Relaxed structures from a DFT study of interstitial Fe in ZnO (P63mc)

They can include metastable forms and reference structures, such as a clean host or a free molecule. Learned potentials proposed many of the starting structures, and made any amorphous part.

A periodic cell (FeO36Zn36, charge +1, net moment 3 μB), relaxed in HSE06 with forces of up to 0.14 eV/Å left:
73
Lattice="9.7064 0 0 4.8532 8.406 0 0 0 10.4233" pbc="T T T"
Zn 4.85 4.675 0.001
Zn 8.026 4.708 0.013
Zn 11.381 4.712 0.009
Zn 6.479 7.458 0.003
Zn 9.701 7.504 0.002
Zn 12.925 7.459 0
Fe 9.707 2.809 0.914
O 3.215 1.885 1.971
O 6.479 1.886 1.969
O 4.847 4.682 1.969
O 8.103 4.713 2.024
O 11.296 4.712 2.02
O 6.454 7.522 1.975
O 9.7 7.498 1.972
O 12.946 7.522 1.971
O 9.703 1.978 2.506
Zn 4.847 0.96 2.563
Zn 3.224 3.756 2.589
Zn 6.468 3.756 2.59
Zn 4.846 6.547 2.573
Zn 8.074 6.599 2.596
Zn 11.325 6.598 2.594
Zn 1.66 0.936 2.684
Zn 8.037 0.939 2.676
Zn 9.698 4.056 3.005
O 4.849 0.924 4.536
O 4.849 6.527 4.54
O 3.23 3.756 4.565
O 6.467 3.757 4.566
O 8.103 6.533 4.57
O 11.301 6.534 4.569
O 1.638 0.923 4.68
O 8.061 0.923 4.673
O 9.703 3.785 4.886
Zn 9.702 1.843 5.19
Zn 3.28 1.898 5.166
Zn 6.42 1.897 5.164
Zn 4.849 4.676 5.204
Zn 6.466 7.424 5.166
Zn 12.939 7.426 5.163
Zn 9.703 7.486 5.214
Zn 7.997 4.721 5.296
Zn 11.408 4.722 5.296
O 3.291 1.91 7.134
O 6.397 1.909 7.131
O 6.473 7.378 7.134
O 12.926 7.38 7.131
O 4.846 4.668 7.177
O 9.698 7.481 7.196
O 9.698 1.796 7.316
O 8.055 4.67 7.255
O 11.343 4.67 7.254
Zn 1.78 0.832 7.577
Zn 7.908 0.833 7.577
Zn 9.699 3.759 7.664
Zn 4.844 0.938 7.845
Zn 3.259 3.734 7.842
Zn 6.432 3.732 7.842
Zn 4.844 6.52 7.819
Zn 8.097 6.54 7.848
Zn 11.3 6.542 7.846
Zn 9.699 1.495 9.398
O 1.763 0.808 9.587
O 7.93 0.809 9.585
O 4.846 0.956 9.807
O 3.237 3.737 9.812
O 6.462 3.737 9.812
O 9.703 3.716 9.756
O 4.848 6.547 9.796
O 8.103 6.53 9.815
O 11.299 6.533 9.813
Zn 3.2 1.864 10.416
Zn 6.494 1.863 10.415

A periodic cell (FeO36Zn36, charge +2, net moment 4 μB), relaxed in HSE06:
73
Lattice="9.7064 0 0 4.8532 8.406 0 0 0 10.4233" pbc="T T T"
Zn 3.227 1.885 0.009
Zn 11.305 4.668 0.013
Zn 6.46 7.484 0.011
Zn 12.942 7.507 0.013
Fe 8.489 2.576 0.956
O 6.622 1.879 1.903
O 8.161 4.541 1.905
O 3.269 1.851 1.973
O 4.88 4.661 1.957
O 11.348 4.661 1.984
O 6.507 7.458 1.975
O 9.738 7.46 1.963
O 12.967 7.463 1.984
O 9.678 1.891 2.23
Zn 1.655 0.917 2.627
Zn 4.908 0.926 2.566
Zn 3.27 3.73 2.599
Zn 6.45 3.753 2.649
Zn 4.879 6.519 2.601
Zn 8.128 6.502 2.567
Zn 11.354 6.526 2.611
Zn 8.086 0.779 2.843
Zn 9.847 3.823 2.847
O 4.904 0.931 4.528
O 8.124 6.508 4.529
O 1.643 0.927 4.618
O 6.483 3.738 4.594
O 3.255 3.752 4.565
O 4.857 6.527 4.567
O 11.353 6.529 4.58
O 8.106 0.92 4.759
O 9.733 3.741 4.763
Zn 3.289 1.882 5.127
Zn 6.494 7.431 5.13
Zn 6.456 1.887 5.237
Zn 4.859 4.675 5.219
Zn 8.071 4.687 5.238
Zn 9.731 7.467 5.158
Zn 9.755 1.849 5.275
Zn 11.395 4.695 5.263
Zn 12.962 7.411 5.262
O 3.289 1.906 7.104
O 6.472 7.414 7.108
O 9.727 7.466 7.14
O 6.448 1.895 7.215
O 4.848 4.679 7.195
O 8.06 4.684 7.216
O 11.343 4.681 7.233
O 12.945 7.456 7.232
O 9.736 1.855 7.354
Zn 1.785 0.843 7.627
Zn 8.007 0.901 7.737
Zn 9.698 3.829 7.739
Zn 4.837 0.912 7.763
Zn 3.251 3.731 7.832
Zn 6.444 3.757 7.826
Zn 4.869 6.534 7.831
Zn 8.106 6.571 7.764
Zn 11.32 6.545 7.851
Zn 9.878 1.777 9.513
O 1.769 0.854 9.653
O 4.788 0.9 9.741
O 8.095 6.631 9.741
O 8.084 1.033 9.84
O 3.214 3.737 9.808
O 6.475 3.745 9.829
O 9.626 3.706 9.844
O 11.338 6.539 9.824
O 4.849 6.573 9.808
Zn 6.291 1.854 10.303
Zn 8.019 4.853 10.307
Zn 4.817 4.702 10.412
Zn 9.728 7.472 10.42

A periodic cell (FeO36Zn36, charge +1, net moment 3 μB), relaxed in DD-RSH-CAM with forces of up to 0.10 eV/Å left:
73
Lattice="9.7064 0 0 4.8532 8.406 0 0 0 10.4233" pbc="T T T"
Zn 4.85 4.692 0.004
Zn 6.467 7.491 0
Zn 9.701 7.508 0.001
Fe 9.713 2.821 0.966
O 3.208 1.866 1.973
O 6.485 1.867 1.973
O 8.147 4.648 1.988
O 11.253 4.645 1.982
O 4.847 4.674 1.973
O 6.463 7.505 1.98
O 9.7 7.474 1.969
O 12.938 7.504 1.977
Zn 4.847 0.94 2.559
O 9.704 1.987 2.582
Zn 3.218 3.741 2.578
Zn 6.474 3.742 2.579
Zn 4.846 6.542 2.572
Zn 8.078 6.557 2.575
Zn 11.321 6.556 2.572
Zn 1.661 0.917 2.711
Zn 8.036 0.92 2.702
Zn 9.698 4.039 3.07
O 4.848 0.917 4.532
O 4.848 6.524 4.541
O 3.228 3.754 4.557
O 6.47 3.754 4.558
O 8.101 6.511 4.555
O 11.302 6.511 4.552
O 1.646 0.911 4.704
O 8.053 0.913 4.696
O 9.701 3.789 4.942
Zn 9.702 1.836 5.184
Zn 3.285 1.897 5.166
Zn 6.414 1.895 5.163
Zn 4.85 4.672 5.191
Zn 6.47 7.411 5.166
Zn 12.933 7.413 5.162
Zn 9.702 7.473 5.191
Zn 7.99 4.714 5.317
Zn 11.414 4.714 5.314
O 3.296 1.913 7.132
O 6.394 1.913 7.129
O 6.474 7.391 7.134
O 12.925 7.39 7.13
O 4.846 4.678 7.17
O 9.698 7.483 7.18
O 9.698 1.81 7.318
O 8.048 4.684 7.271
O 11.353 4.685 7.269
Zn 1.784 0.842 7.576
Zn 7.905 0.84 7.575
Zn 9.701 3.786 7.668
Zn 4.845 0.939 7.836
Zn 3.268 3.736 7.838
Zn 6.425 3.736 7.838
Zn 4.846 6.529 7.815
Zn 8.094 6.557 7.846
Zn 11.303 6.559 7.843
Zn 9.698 1.571 9.347
O 1.739 0.851 9.598
O 7.952 0.852 9.595
O 4.846 0.959 9.803
O 3.244 3.746 9.809
O 6.454 3.744 9.808
O 9.702 3.71 9.752
O 4.847 6.561 9.796
O 8.092 6.555 9.814
O 11.308 6.557 9.812
Zn 3.212 1.871 10.414
Zn 6.482 1.87 10.414
Zn 8.023 4.725 10.388
Zn 11.384 4.729 10.383
Zn 12.934 7.492 10.421

A periodic cell (FeO36Zn36, charge +3, net moment 5 μB), relaxed in DD-RSH-CAM:
73
Lattice="9.7064 0 0 4.8532 8.406 0 0 0 10.4233" pbc="T T T"
Zn 3.224 1.857 0.008
Zn 11.304 4.67 0.002
Zn 10.943 8.199 1.053
O 6.388 1.71 1.879
O 9.674 1.857 1.917
O 4.806 4.652 1.927
O 8.039 4.656 1.928
O 6.426 7.447 1.928
O 12.753 7.492 1.871
O 3.196 1.857 1.974
O 11.288 4.652 1.966
O 9.747 7.504 2.383
Zn 6.42 3.712 2.521
Zn 4.799 6.518 2.523
Zn 1.567 0.919 2.555
Zn 8.121 0.959 2.61
Zn 3.196 3.722 2.571
Zn 9.662 3.712 2.557
Zn 8.033 6.514 2.572
Zn 4.699 1.061 2.843
Zn 11.351 6.351 2.833
O 1.578 0.933 4.522
O 8.071 0.928 4.548
O 3.199 3.723 4.541
O 6.423 3.703 4.481
O 9.682 3.713 4.524
O 4.793 6.524 4.482
O 8.025 6.508 4.587
O 4.812 0.959 4.792
O 11.322 6.498 4.778
Zn 9.652 7.441 4.948
Zn 8.051 4.608 5.098
Zn 4.818 4.657 5.132
Zn 6.392 7.48 5.099
Zn 3.111 1.902 5.215
Zn 6.513 1.899 5.19
Zn 9.689 1.865 5.184
Zn 11.287 4.563 5.221
Zn 12.977 7.498 5.196
O 8.065 4.6 7.082
O 4.811 4.652 7.118
O 6.393 7.497 7.082
O 3.173 1.875 7.194
O 6.492 1.879 7.177
O 9.69 1.865 7.158
O 11.295 4.624 7.199
O 12.954 7.494 7.181
Zn 4.835 1.035 7.453
Zn 7.878 6.422 7.537
Zn 11.406 6.476 7.51
O 9.662 7.453 7.477
Zn 6.43 3.758 7.739
Zn 4.847 6.501 7.739
Zn 1.568 0.921 7.798
Zn 8.102 0.949 7.789
Zn 3.221 3.731 7.826
Zn 9.665 3.709 7.796
Fe 9.585 7.414 9.395
O 8.017 6.503 9.638
O 6.451 3.797 9.717
O 4.889 6.499 9.717
O 1.634 0.92 9.77
O 8.077 0.935 9.779
O 3.208 3.723 9.796
O 9.696 3.763 9.768
O 4.916 0.788 9.927
O 11.227 6.667 9.897
Zn 6.527 2.007 10.274
Zn 13.083 7.462 10.273
Zn 9.73 1.887 10.376
Zn 4.821 4.658 10.389
Zn 8.082 4.662 10.392
Zn 6.454 7.478 10.392
